Computed values

ScGa3O6 in R3 was studied in PBE0, where its calculated energy band gap equals 5.76 eV. As measured, unstrained SiO2 (quartz, P3121) has a band gap of 9.0 eV (approximate). Within HSE06@PBE, β-cristobalite silica in I-42d ((001) biaxial strain, ε = +0.5%) is found to have a calculated energy band gap of 7.51 eV. Ge2SbGaS5 in P3m1 was studied in r²SCAN+rVV10, where its calculated energy band gap equals 0.27 eV. Within PBE+D3(BJ), InGa5PAs5 in Cm (+1.5% biaxial strain in the (010) plane) (remark: doubtful: so small a gap may close between the k-points) is found to have a calculated energy band gap of 0.05 eV. Experimentally, Bi2Se3 (tetradymite type, R-3m) at ambient pressure has a band gap of 0.28 eV. paraguanajuatite (bismuth selenide) (at 3 GPa) was studied in HSE06, where its calculated energy band gap equals 0.38 eV. Within PBE+D3, CuC5N3H4S in P21 (at 6 GPa) is found to have a calculated energy band gap of 1.13 eV. SnGeSiO6 in P2 was studied in PBEsol, where its calculated energy band gap equals 2.62 eV. Experimentally, LiTaO3 (R3c) has a band gap of 4.8 eV (powder, UV-vis diffuse reflectance). cubic perovskite lithium tantalate was studied in GW (G₀W₀@LDA), where its calculated energy band gap equals 3.94 eV. Fe8Co7Ni in P4/mmm (+1% biaxial strain in the (001) plane) was studied in vdW-DF-cx, where its calculated energy band gap equals 0.00 eV. Ta2NbP3 in Amm2 was studied in optB86b-vdW, where its calculated energy band gap equals 0.00 eV. Experimentally, HfO2 (phase not stated) has a band gap of 6.0 eV (gate oxide). HfO2 (hafnium oxide) in P4_2/nmc ((001) biaxial strain, ε = +1%) was studied in GW (G₀W₀@PBE), where its calculated energy band gap equals 5.97 eV. Experiment gives BaTiO3 (P4mm) a band gap of 3.3 eV (n-type). Within PBE0, BaTiO3 in Amm2 is found to have a calculated energy band gap of 4.25 eV. LuScSi2O7 in C2 (+3.6% shear, axes [010] and [001]) was studied in HSEsol, where its calculated energy band gap equals 6.61 eV. SnSiC2 in R3m (+2.4% biaxial strain in the (0001) plane, other dimensions held) was studied in PBE0@PBE, where its calculated energy band gap equals 2.47 eV. Within PBE, WMoCo3Ru3 in P-6m2 is found to have a calculated energy band gap of 0.00 eV. Within PBEsol, Cd3SeTe2 in I-4m2 (-1.2% uniaxial strain along [100]) is found to have a calculated energy band gap of 0.43 eV. Within PW91, PbSiGe2 in P3m1 (at 4.5 GPa) is found to have a calculated energy band gap of 0.00 eV. HfZrTi2Si4 in Pmmm (at 10 GPa) was studied in r2SCAN, where its calculated energy band gap equals 0.00 eV. TiSiO4 (titanium orthosilicate) in Cmmm was studied in HSE03, where its calculated energy band gap equals 2.43 eV. Within HSE06@PBE, Bi5SbSe4Te5 in P3m1 is found to have a calculated energy band gap of 0.75 eV. Experimentally, Ga2PAs (alloy, F-43m) has a band gap of 2.0 eV (300 K). Ga2PAs in Cm was studied in PBEsol+D3(BJ)+SOC, where its calculated energy band gap equals 0.86 eV. NaLaRu2O6 in Amm2 ((001) biaxial strain, ε = +3%) was studied in PBEsol, where its calculated energy band gap equals 0.00 eV. Within HSE06, Hf2TiSiO8 in I-4m2 (+3.6% shear strain between [110] and [001]) is found to have a calculated energy band gap of 5.54 eV. Ba2SnTiO6 in P4mm was studied in GW (G₀W₀@PBE), where its calculated energy band gap equals 4.18 eV. Within PBE, GeGa2Sb2Te7 in P3m1 is found to have a calculated energy band gap of 0.00 eV. Within GW (G₀W₀@PBE), ScInO3 in R3c is found to have a calculated energy band gap of 4.00 eV. Ti2N2O in Cmc21 (-3% biaxial strain in the (100) plane, other dimensions held) was studied in PBE0, where its calculated energy band gap equals 4.12 eV. Within GW (G₀W₀@PBE), YSc2InN4 in P2/m is found to have a calculated energy band gap of 1.50 eV. Within LDA, cubic cesium lead bromide (at 4.5 GPa) is found to have a calculated energy band gap of 0.87 eV. ordered InSe0.25S0.75 in P1 was studied in HSE06@PBE, where its calculated energy band gap equals 1.80 eV. Within HSE06, ordered PbS0.25Se0.75 in I4/mmm is found to have a calculated energy band gap of 0.63 eV. V3GaO6 in R3 was studied in PBE, where its calculated energy band gap equals 0.00 eV.